r²SCAN+SOC run on AlPtTh(10-10) slab (P-62m), 12.5 Å thick (remark: doubtful: it includes the strain energy of another functional's geometry) finished: E_surf = 1.62 J/m^2
TM run on RhPoBr, neutral Po vacancy in a sheet, supercell of 36 atoms (remark: doubtful) finished: electron affinity (EA) = 3.97 eV
HSE06 run on Co2Ru4NbTa (Pmm2) finished: DOS near EF (about ±0.4 eV) = 0.695 states/eV per atom
PET-MAD-S 1.6 (machine-learned potential) run on MoTaS4 (P-6m2), I atom occupying a S lattice site (next to 3 Mo), 1-in-16 replacement (remark: doubtful: it includes the strain energy of another functional's geometry) finished: substitution energy E_sub = 1.63 eV
HSE06 run on Sn2BeMgAs4(100) slab (I-4), 11.6 Å thick finished: ionization potential (IP) = 4.93 eV
LDA run on H3CdSI3 (P1), freestanding sheet, 1 layer thick (remark: doubtful) finished: ionization potential (IP) = 5.92 eV
HSE06 run on In2GeSiO7 (Cm), Sn atom occupying an In lattice site, 1-in-6 replacement (remark: doubtful: it includes the strain energy of another functional's geometry) finished: substitution energy E_sub = 1.96 eV
r²SCAN run on GaIn5Sb6 (P2), neutral Sb vacancy (next to 1 Ga and 3 In), supercell of 24 atoms finished: average outward displacement of the defect's nearest neighbors = -0.239 Å, largest atomic shift in the host crystal = 0.917 Å
HSE06 run on Ru6CaP4 (P-6m2), neutral P vacancy (6-fold site), relative to the pure elements, supercell of 33 atoms (remark: doubtful: it includes the strain energy of another functional's geometry) finished: ΔEf = 5.23 eV
BLYP run on Ir5Ta(100) slab (Cmmm), 7.7 Å thick finished: DOS near EF (about ±0.2 eV) = 1.103 states/eV per atom
CHGNet 0.3.0 (machine-learned potential) run on CdZn2Te3(100) slab (Cmc2_1), 6.6 Å thick finished: E_surf = 0.06 J/m^2
DD-r²SCANH run on In4TlI5 (Immm), neutral I vacancy (site 1 of 3), supercell of 30 atoms finished: calculated largest energy gap near the Fermi level = 1.389 eV, calculated energy of the lowest unoccupied state relative to the highest occupied state = 0.665 eV, total magnetization of the cell = 1 μB, highest spin magnetic moment among all atomic sites = 0.074 μB
r²SCAN+rVV10 run on NiMgSi(110) slab (Pnma), 10.1 Å thick finished: E_surf = 1.97 J/m^2
SOGGA run on Rh3W(100) slab (I4/mmm), 5.7 Å thick finished: DOS near EF (about ±0.2 eV) = 1.222 states/eV per atom
r²SCAN+SOC run on SnMgP(0001) slab (R-3m), 9.1 Å thick finished: E_surf = 0.34 J/m^2
WC run on Nb2Pd9Bi (P4/mmm), Sc substituting for Nb, 1 in 4 finished: DOS near EF (about ±0.4 eV) = 0.565 states/eV per atom
r²SCAN run on AgSrSi (I-4m2), Zn atom occupying an Ag lattice site, 1-in-10 replacement finished: lattice constant a = 4.439 Å, c = 15.19 Å, average of the 3 shortest interatomic distances from the doping site = 2.517 Å, volumetric strain based on volume per atom = -0.688 %
GW (G₀W₀@r²SCAN) run on RhSi3As2 (P1), Fe substituting for Rh (site 2 of 2), 1 in 6 finished: calculated largest energy gap near the Fermi level = 0.732 eV, calculated energy of the lowest unoccupied state relative to the highest occupied state = 0.732 eV
r²SCAN run on Al2GaY8 (P-1), neutral Al vacancy, supercell of 33 atoms finished: DOS near EF (about ±0.4 eV) = 1.040 states/eV per atom
PBEsol run on Nb6Ta2Ti(001) slab (C2/m), 15.1 Å thick finished: E_vac − EF = 3.97 eV
r²SCAN+SOC run on Sr4Sb2N(100) slab (I4/mmm), 7.5 Å thick finished: DOS near EF (about ±0.2 eV) = 0.629 states/eV per atom
r²SCAN run on CdLi2Ge (Fm-3m), neutral Cd vacancy, supercell of 32 atoms finished: DOS near EF (about ±0.4 eV) = 0.301 states/eV per atom
r²SCAN+D3(BJ) run on 1T-hafnium ditelluride finished: lattice constant a = 3.973 Å, c = 6.764 Å [experiment: a = 3.949, c = 6.651 Å (octahedral, metal-rich sample)]
r²SCAN+D3(BJ) run on TiCsTe2 (C2/c), neutral interstitial Cs, supercell of 32 atoms finished: total magnetization of the cell = 9 μB, highest spin magnetic moment among all atomic sites = 1.148 μB
LDA run on Sb2Te3 (antimony telluride) (Fdd2) finished: atomic volume = 31.0 Å³ per atom [experiment: Sb2Te3 (R-3m): volume = 31.24 Å³/atom (diffraction)]
r²SCAN+rVV10 run on In2Ni6N(111) slab (Fm-3m), 4.3 Å thick finished: E_vac − EF = 4.88 eV
r²SCAN run on Cu2Pd5Hf (C2/m), neutral Pd vacancy (next to 4 Cu, 2 Hf and 6 Pd), supercell of 32 atoms finished: DOS near EF (about ±0.4 eV) = 0.281 states/eV per atom
HSE06 run on Ga2Si2O7 (C2/m), Pb substituting for Ga, 1 in 8 finished: calculated largest energy gap near the Fermi level = 2.843 eV, calculated energy of the lowest unoccupied state relative to the highest occupied state = 1.127 eV, total magnetization of the cell = 1 μB, highest spin magnetic moment among all atomic sites = 0.227 μB
r²SCAN+SOC run on SrAuCuGe2 (I-4m2), (100) surface, 6.5 Å film finished: DOS near EF (about ±0.2 eV) = 0.460 states/eV per atom
r²SCAN+D3(BJ) run on Ag4Ca4Te4ICl3 (Cm) finished: theoretical density = 4.888 g/cc, average nearest-neighbour interatomic distance = 2.837 Å, lattice constant a = 26.41 Å, b lattice parameter = 4.463 Å, c = 7.736 Å, cell angle beta (conventional cell) = 95.59 °
r²SCAN run on IrSr2N2(001) slab (I4/mmm), 6.2 Å thick finished: DOS near EF (about ±0.2 eV) = 0.972 states/eV per atom
GW (G₀W₀@r²SCAN) run on Mg2SiO4 (magnesium orthosilicate) (Cmc2_1), Pt atom occupying a Si lattice site, 1-in-10 replacement finished: calculated largest energy gap near the Fermi level = 5.340 eV, calculated energy of the lowest unoccupied state relative to the highest occupied state = 5.340 eV [experiment: undoped Mg2SiO4 (forsterite, Pnma): optical gap = 7.5 eV (single crystal, onset of absorption, possibly excitonic, band gap may be higher, optical transmission)]